Crystal  Space group  Case  measured  Theory  Remark  Result
CdI2-type VI2  #164  +3% axial strain along [1-100] at fixed cross-section  -  PBEsol+DMFT  -  maximum dynamically screened moment of a d shell in the paramagnetic state 3.025 μB; largest instantaneous d-shell magnetic moment 3.113 μB
CO2  #33  -  CO2 (Pa-3): volume = 14.82 Å³/atom (150 K, diffraction)  PBEsol+D3  -  mean atomic volume 7.4 Å^3/atom
Mo2IrCu  #69  -  -  HISS  -  mean atomic volume 13.9 Å^3/atom
K2HgSe  #225  -  -  r2SCAN meta-GGA  -  mean atomic volume 31.3 Å^3/atom
W2Al  #164  -  -  r2SCAN meta-GGA  -  D(E) averaged from about 0.2 eV below to about 0.2 eV above E_F 0.479 states/eV per atom; ⟨v_F⟩ 6.168 10⁵ m/s; direction-averaged Drude plasma frequency 6.115 eV; in-plane Drude plasma frequency 6.385 eV; c-axis unscreened plasma energy 5.536 eV; directionally averaged resistivity–mean free path product 9.597 10⁻¹⁶ Ω m²
K3MgCdBiO6  #5  -  -  HSEsol  -  frequency of the lowest Γ-point optical mode (negative values denote imaginary frequencies) 96.87 cm^-1
GaAl4Sb3As2  #160  -  -  evGW0@r²SCAN  -  computed band gap 1.01 eV
stannite Cu2ZnSnSe4  -  -2.4% uniaxial strain parallel to [110]  unstrained Cu2ZnSnSe4 (I-4): highest zone-centre phonon = 236 cm⁻¹ (powder, Raman)  vdW-DF-C09  without LO-TO splitting  highest-frequency Γ mode without LO–TO splitting 228 cm^-1
CuInBi  P63mc  -  -  WC  -  D(E) averaged from about 0.2 eV below to about 0.2 eV above E_F 0.469 states/eV per atom
CaTiPd2  #123  -  -  MS2  -  computed band gap 0.00 eV
La2Y3Ta2O12  #12  -  -  HSE06 hybrid DFT  doubtful: a missing or small moment may come from starting with too little spin, or none  computed band gap 0.00 eV
MgZn4S5  I-4m2  -  -  r2SCAN meta-GGA  -  a 3.845 angstrom; cell length c 27.27 angstrom; volumetric mass density 3.674 g cm⁻³; average nearest-neighbour interatomic distance 2.349 angstrom
CsLiS  #166  -  -  r2SCAN meta-GGA  -  mean atomic volume 30.7 Å^3/atom
W  -  +1% uniaxial strain parallel to [111]  unstrained W (Im-3m): band gap = 0 eV (a metal, no gap)  HSE06 hybrid DFT  -  computed band gap 0.00 eV
B2PAs  #115  (100) biaxial strain, ε = -1.5%  -  HSE06 hybrid DFT  -  mean atomic volume 12.2 Å^3/atom
GeO2  #33  +0.5% uniaxial strain parallel to [100]  unstrained GeO2 (phase not stated): density = 4.228 g/cm³ (given as specific gravity)  r2SCAN meta-GGA  -  a 5.172 angstrom; lattice parameter b 7.106 angstrom; cell length c 5.050 angstrom; volumetric mass density 3.744 g cm⁻³; mean lateral strain ε_lat -0.091 %
CdZnSSe  #160  -  Cd0.5Zn0.5S0.5Se0.5 (wurtzite, P63mc): band gap = 2.45 eV (film, 300 K, optical transmission)  HSE06 hybrid DFT  -  computed minimum direct band gap 2.202 eV
Sn2WMoS8  #156  -  -  r²SCAN+SOC  doubtful: it includes the strain energy of another functional's geometry  E_form -0.46 eV/atom
Ba2RhPd  R3m  +0.75% uniaxial strain along [1-100]  -  r2SCAN meta-GGA  -  D(E) averaged from about 0.2 eV below to about 0.2 eV above E_F 0.542 states/eV per atom; ⟨v_F⟩ 3.082 10⁵ m/s; strain energy 0.315 meV/atom; uniaxial stress (tension positive) 0.343 GPa
CoNi2Ga  #123  -  -  vdW-DF-cx  -  D(E) averaged from about 0.4 eV below to about 0.4 eV above E_F 1.223 states/eV per atom; spin polarization around the Fermi energy -61.00 %; largest on-site spin moment 1.297 μB
Ta3Rh5  #65  -  -  WC  -  computed band gap 0.00 eV
MgRh2NiC  #123  -  -  MACE-MPA-0 (machine-learned potential)  -  frequency of the lowest Γ-point optical mode (negative values denote imaginary frequencies) 78.57 cm^-1
Y4NO3  #221  -  -  OFR2  -  mean atomic volume 13.7 Å^3/atom
AgCuGa2Te3S  #8  -  -  r2SCAN meta-GGA  -  mean atomic volume 26.4 Å^3/atom